Calculated properties

formula  symmetry  case  theory  remark  result  lab value
ordered Cd0.5Zn0.5O  P-4m2, no. 115  -  DFT-r2SCAN  -  calculated widest gap near the Fermi level 0.363 eV; calculated gap between filled and empty levels 0.363 eV  -
Al6As5P  P31m, no. 157  -  DFT-PBE  -  density 3.398 g/cm³; mean distance to the nearest neighbour 2.444 Å; lattice constant a 6.963 Å; lattice constant c 6.605 Å; mean distance from P to its 4 nearest neighbours 2.401 Å; mean distance from As to its 4 nearest neighbours 2.480 Å  -
MnS  Cmc21  As substituting for S, 1 in 16  optB88-vdW  -  calculated widest gap near the Fermi level 0.705 eV; calculated gap between filled and empty levels 0.195 eV  -
GaAl4As3Sb2  R3m  (11-20) surface, 4.2 Å film  DFT-PBEsol  -  ionization potential 5.37 eV  -
zinc-blende InP  -  (110) surface plane, 12.6 Å slab  PBE+D3(BJ)  -  electron affinity 4.23 eV  electron affinity 4.4 eV ((110) face, derived from the photoelectric threshold)
Cs3Y3N2  P-62m, no. 189  -  DFT-PBE  -  lattice constant a 7.059 Å; lattice constant c 7.444 Å  -
AgSe  F-43m, no. 216  (110) surface plane, 6.2 Å slab  DFT-PBE  -  density of states within about 0.2 eV of the Fermi level 1.355 states/eV per atom  -
NiCuSb2  P-3m1  Al substituting for Ni, 11.1% Al  DFT-r2SCAN  -  density of states within about 0.4 eV of the Fermi level 0.378 states/eV per atom  -
3R-WS2  -  nanosheet, 1 monolayer  DFT (LDA)  -  electron affinity 3.66 eV  -
ordered Sn0.1Si0.4Ge0.5  Cm, no. 8  bismuth at the silicon position (site 4 of 4), 1 of 12 replaced  DFT-PBEsol  -  substitution energy 1.09 eV  -
B3 BeS  -  (110) surface plane, 20.7 Å slab  SCAN  -  ionization potential 6.75 eV  -
rhombohedral SbI3  R-3  -  DFT-HSE06  doubtful: the step to a band edge, which was taken from another method's bands, may not hold here  calculated smallest direct gap 2.625 eV  band gap 2.2 eV
RhCo2  Immm, no. 71  (001) surface plane, 15.4 Å slab  DFT-PBEsol  -  mean distance to the nearest neighbour 2.480 Å; distance between the film's outermost nuclei 13.83 Å; shortest distance between two atoms 2.447 Å  -
ordered Mg0.25Zn0.75O  Amm2, no. 38  gallium at the zinc position (site 1 of 2), 1 of 12 replaced  SevenNet-0 (machine-learned potential)  -  substitution energy -0.25 eV  -
YLu2ScO6  R3, no. 146  -  DFT-PBEsol  -  transverse speed of sound in a polycrystal 3.277 km/s; elastic Debye temperature 450.2 K  -
HfVSe4  P2/m  -  PBE+D3(BJ)  -  lattice constant a 5.922 Å; lattice constant b 3.536 Å; lattice constant c 6.145 Å; density 7.037 g/cm³; mean distance to the nearest neighbour 2.552 Å; β of the conventional cell 90.09 °  -
VAlO3  R-3, no. 148  -  vdW-DF2  -  net magnetic moment 0.40 μB per atom  -
ordered AlP0.5As0.25Sb0.25  R3m, no. 160  -  DFT-PBE  without LO-TO splitting  highest zone-center phonon frequency 423 cm⁻¹  -
ordered GeSe0.5S0.5  Pmc21, no. 26  -  DFT (LDA)  -  calculated smallest direct gap 1.018 eV  GeSe0.5S0.5 (alloy, Pnma): smallest direct gap 1.38 eV (polarised absorption and photoreflectance)
Si3C2Ge  Imm2  (100) surface, 6.2 Å film  SevenNet-l3i5 (machine-learned potential)  -  surface energy 1.16 J/m²  -
SnSb2Se2Te2  R3m, no. 160  nanosheet, 1 monolayer  PBE+D3(BJ)  -  cleavage energy 0.50 J/m²  -
ordered Al0.5Ga0.5Sb  P3m1, no. 156  -  PET-OMAD-S (machine-learned potential)  -  volume 28.8 Å³ per atom  -
Mo2CoS4  C2/m, no. 12  (001) surface plane, 5.4 Å slab  DFT-r2SCAN  doubtful: it includes the strain energy of another functional's geometry  surface energy 1.82 J/m²  -
TiNbCu2  P2/m  -  DFT-PBEsol  -  shortest distance between two atoms 2.631 Å  -
MnSb  P63/mmc, no. 194  (11-20) surface plane, 8.0 Å slab  WC  doubtful: it includes the strain energy of another functional's geometry  surface energy 1.13 J/m²  -
ordered W0.25Mo0.75S2  Pmm2, no. 25  neutral molybdenum vacancy (site 1 of 3), periodic cell with 24 atoms  vdW-DF  doubtful: the moment doesn't fit the electron count, so bands are partly filled on this k-mesh  net spin moment of the cell 1.843 μB; largest spin moment on one atom 0.269 μB  -
InAl2Sb3  P1, no. 1  germanium at the aluminum position (site 4 of 4), 1 of 8 replaced  DFT-r2SCAN  -  substitution energy 1.30 eV  -
wurtzite CdS  P63mc, no. 186  (10-10) surface plane, 14.6 Å slab  DFT-PBEsol  -  electron affinity 4.69 eV  CdS (P63mc): electron affinity 4.5 eV (approximate value)
YZrCl2  R3m  -  PBE+D3(BJ)  -  density of states within about 0.2 eV of the Fermi level 0.915 states/eV per atom; mean Fermi velocity 0.955 10⁵ m/s  -
In2PSb  R3m  (11-20) surface, 8.7 Å film  DFT-PBE  -  electron affinity 3.89 eV  -
TiAu4  I4/m  -  EAM (force field)  -  volume 17.4 Å³ per atom  -
B4AlSb5  Imm2  -  DFT-PBE  -  volume 20.5 Å³ per atom  -